Computed values

| Formula | Space group | System | Theory | Calculated bandgap energy [eV] | experiment |
|---|---|---|---|---|---|
| MgSe₂ | No. 12 | - | HSE03 | 0.59 | - |
| SrSn₄Se₂S₃ | No. 71 | lattice fixed to that of SrPb₄Se₂S₃ | GW (G0W0@HSE06) | 0.71 | - |
| NaAuS₂ | No. 12 | - | r2SCAN meta-GGA | 0.39 | - |
| Cs₃TaSe₂Po₂ | No. 42 | - | optB88-vdW | 1.63 | - |
| Ga₅AsSb₄ | No. 160 | - | PBEsol+D3(BJ) | 0.00 | GaAs0.2Sb0.8 (alloy, F-43m): band gap 0.68 eV (polycrystal, 300 K, optical) |
| CaSb₂ZrO₆ | No. 146 | - | HSE06 hybrid DFT | 4.47 | - |
| LaFCl₂ | No. 160 | - | DD-r2SCANH | 7.53 | - |
| NiSe2 | P-3m1 | -1.2% biaxial strain in the (0001) plane | PBEsol+DMFT | 0.00 | - |
| ScPt | No. 221 | lattice fixed to that of ScNi | DFT-LDA | 0.00 | unstrained ScPt (CsCl type, Pm-3m): band gap 0 eV (a metal, no gap) |
| PdAgSn4 | P4/mmm | - | GGA-PBEsol | 0.00 | - |
| Ba₂In₂O₅ | No. 123 | - | LC-ωPBE+SOC | 6.47 | Ba2In2O5 (Ima2): optical gap 2.94 eV (at an unstated temperature, by diffuse reflectance spectroscopy, on a polycrystal) |
| HgGaBr₄ | No. 2 | under an applied pressure of 4.5 GPa | B1WC | 3.36 | - |
| Ta2Se | P4/nmm | +1.6% uniaxial strain along [100] | HSE06+D3(BJ) | 0.00 | unstrained Ta2Se (P4/nmm): band gap 0 eV (a metal, no gap) |
| WNi₃In₂ | No. 123 | lattice fixed to that of WNi₃Mg₂ | HSE06 hybrid DFT | 0.00 | - |
| zincblende BeO | - | biaxially strained by +3% in the (001) plane, cell otherwise fixed | HSE06 hybrid DFT | 8.31 | unstrained BeO (bromellite, P63mc): band gap 10.2 eV |
| LaPdGeC | No. 129 | - | HSE06 hybrid DFT | 0.00 | - |
| SrPb2SnTe4 | P2/m | - | WC | 0.61 | - |
| Ta₄GeSi₇ | No. 99 | - | DFT-LDA | 0.00 | - |
| Ag₂Si | No. 166 | lattice fixed to that of Li₂Si | HISS | 0.00 | - |
| Y₃Ag₃ZrTe₈ | No. 166 | lattice fixed to that of Y₃In₃ZrTe₈ | B1WC | 1.04 | - |
| SrGaN | No. 129 | under uniaxial strain of -3% in the [100] direction, other dimensions fixed | r2SCAN+D3(BJ) | 0.00 | - |
| Rb₂KTlI₄ | No. 10 | - | DFT-LDA | 3.18 | - |
| CsCl-type CoSi | Pm-3m | -0.75% biaxial strain in the (001) plane | WC | 0.00 | - |
| Cs₂TiBr₅I | No. 107 | (110) in-plane biaxial strain of +1% | r2SCANh+SOC | 1.87 | - |
| V₂WTi₂ | No. 166 | - | SCAN | 0.00 | - |
| MnSc2S2Se2 | P1 | - | evGW0@r2SCAN | 3.59 | - |
| RuIrNi₂Al₄ | No. 25 | - | MS-B86bl | 0.00 | - |
| Rb₂PdTeSe | No. 44 | - | r2SCAN0 | 2.22 | - |
| CdSbAs | No. 156 | - | rev-vdW-DF2 | 0.00 | - |
| Ta₂O₅ | No. 59 | under uniaxial strain of +3% in the [010] direction, other dimensions fixed | GAM | 2.89 | unstrained Ta2O5 (phase not stated): band gap 4.0 eV |
| SrC₂-I | - | (001) in-plane biaxial strain of -3% | HLE17 | 2.61 | - |
| HfGe | No. 225 | - | HSE12s+SOC | 0.00 | HfGe (Pnma): band gap 0 eV (metallic, no gap) |